Computed values

1. ScCu2GaO4 (P2/m): MACE-MPA-0 (machine-learned potential) atomic volume 12.3 A^3/atom
2. NbSeTe (P-6m2): vdW-DF2 atomic volume 28.8 A^3/atom
3. manganese distannide (MnSn2) (I4/mcm): PET-OMat-S (machine-learned potential) atomic volume 19.3 A^3/atom; vs lab value: volume = 20.13 Å³/atom (diffraction)
4. ScInN2 (P-6m2), +2.4% uniaxial strain along [0001]: DFT (PBE) atomic volume 14.5 A^3/atom
5. macedonite (lead titanate): DFT (LDA) atomic volume 12.0 A^3/atom; vs lab value: volume = 12.66 Å³/atom (90 K, diffraction)
6. cupric oxide (CuO) (P42/mmc), (001) biaxial strain, ε = +0.5%: revPBE atomic volume 11.7 A^3/atom; vs lab value: unstrained CuO (C2/c): volume = 10.11 Å³/atom (diffraction)
7. GeS4Sb2 (I-4m2): DFT (PBE) atomic volume 23.5 A^3/atom
8. O6PbSbTa (F-43m): LAK atomic volume 13.9 A^3/atom
9. ordered Zr0.5Ti0.5Se2 (P-4m2), under 3 GPa pressure: DFT (PBEsol) atomic volume 21.2 A^3/atom; vs lab value: Zr0.5Ti0.5Se2 (P2/m) at ambient pressure: volume = 23.13 Å³/atom (diffraction)
10. SbSI (P21/m), -1.5% uniaxial strain along [100]: PBE+D3(BJ) atomic volume 31.4 A^3/atom; vs lab value: unstrained SbSI (Pnma): volume = 29.49 Å³/atom (diffraction)
11. ordered Mg0.2Cd0.8O (Cm), +2% uniaxial strain parallel to [010]: PET-OMAD-S+D3(BJ) (machine-learned potential) atomic volume 14.9 A^3/atom
12. rubidium tin bromide (RbSnBr3) (Pm-3m), (111) biaxial strain, ε = -0.5%: PET-MAD-S 1.6+D3(BJ) (machine-learned potential) atomic volume 38.2 A^3/atom
13. layered perovskite distrontium ruthenate (I4/mmm), (001) biaxial strain, ε = -0.8%: DFT (PBE) atomic volume 13.8 A^3/atom; vs lab value: unstrained Sr2RuO4 (I4/mmm): volume = 13.63 Å³/atom (295 K, diffraction)
14. FeRhSc (Imma), (001) biaxial strain, ε = -1.5%: DFT (PBE) atomic volume 15.2 A^3/atom
15. Ge2Pd2Sr (I4/mmm), under 8 GPa pressure: MACE-MPA-0 (machine-learned potential) atomic volume 18.7 A^3/atom
16. ordered In0.5Ga0.5As0.5Sb0.5 (P3m1), (10-10) biaxial strain, ε = +0.8%: DFT (LDA) atomic volume 27.8 A^3/atom